Computed values

Compound  Symmetry  System  Method  Remark  Theoretical band gap [eV]  observed
wurtzite gallium arsenide(10-10) slab  P6_3mc  film thickness 13.9 Å  PBE0@PBE  -  2.12  bulk GaAs (phase not stated): band gap 1.43 eV (near room temperature)
WMoS4  C2/m  freestanding sheet, number of layers: 2  PBE0@PBE  -  2.47  WMoS4 (alloy, P63/mmc): optical gap 1.87 eV (1 layer, reflectance contrast at room temperature)
Hf2ZrSSe5  Cm  -  HSE06@PBE  -  1.32  -
Al2PAs  R3m  -  DFT (r2SCAN)  -  1.72  -
RuNiAl2  -  slab model of the (110) surface, ≈10 Å thick, Al → Si substitution at the outermost Al sites  DFT (PBEsol)  -  0.00  -
scandium tantalate  C2/m  -  HSEsol  -  5.11  -
WMo2S6  Cm  sheet, 1 layer  hybrid DFT (HSE06)  -  2.21  -
Zn5HgS6  Pm  -  DFT (PBEsol)  -  1.28  -
GeSiO4  C2221  (110) surface, 10.0 Å film  DFT (PBEsol)  -  3.76  -
2H-vanadium disulfide  -  freestanding sheet, 1L  vdW-DF  doubtful: the gap is so narrow that the bands may be crossed or inverted  0.12  -
PtPdNi2Si2(11-20) slab  P3m1  film thickness 3.9 Å  DFT (LDA)  -  0.00  -
NiPt  R-3m  -  DFT (PBE)  -  0.00  Pt0.5Ni0.5 (alloy, disordered fcc, Fm-3m): band gap 0 eV (a metal, no gap)